First-principles data

- Ag1 Ga1 Ti1 (P6₃/mmc), +1% (0001) biaxial strain: r2SCAN meta-GGA atomic volume 17 Å³/atom
- Bi1 Sc5 Se4 (Immm): r2SCAN meta-GGA atomic volume 22 Å³/atom
- Ag1 C2 K1 (P4₂/mmc): HSE06 hybrid DFT (remark: doubtful: two programs disagree under PBEsol) atomic volume 26 Å³/atom
- ScNi2 (Fd-3m): PET-OMAD-S (machine-learned potential) atomic volume 13 Å³/atom [experiment: volume 13.72 Å³/atom (diffraction)]
- C2H2N2S2 (Pbca), at 1.5 GPa: r2SCAN+D3(BJ) atomic volume 13 Å³/atom [experiment: C2H2N2S2 (Pbca) at ambient pressure: volume 14.53 Å³/atom (296 K, diffraction)]
- Al1 Ga1 Se2 (I4/mcm), +1.5% (001) biaxial strain: HSE06 hybrid DFT atomic volume 24 Å³/atom
- HfZrTaO6 (Cmmm): r2SCAN meta-GGA atomic volume 11 Å³/atom
- Br2 Pb3 Te2 (C2/m), +0.75% (001) biaxial strain: DFT (PBEsol) atomic volume 37 Å³/atom
- C1 N1 Na1 O1 (R3m): r2SCAN meta-GGA atomic volume 14 Å³/atom [experiment: volume 13.93 Å³/atom (diffraction)]
- Au6CuAl2 (C2/m): MACE-MPA-0 (machine-learned potential) atomic volume 17 Å³/atom
- O9 Pb2 Sn1 Zr3 (P4/mmm): MACE-MPA-0 (machine-learned potential) atomic volume 15 Å³/atom
- Cu1 Dy2 Ga1 (P4/mmm), uniaxial [001] strain of -0.75%: HSE06 hybrid DFT (remark: not the ground state) atomic volume 22 Å³/atom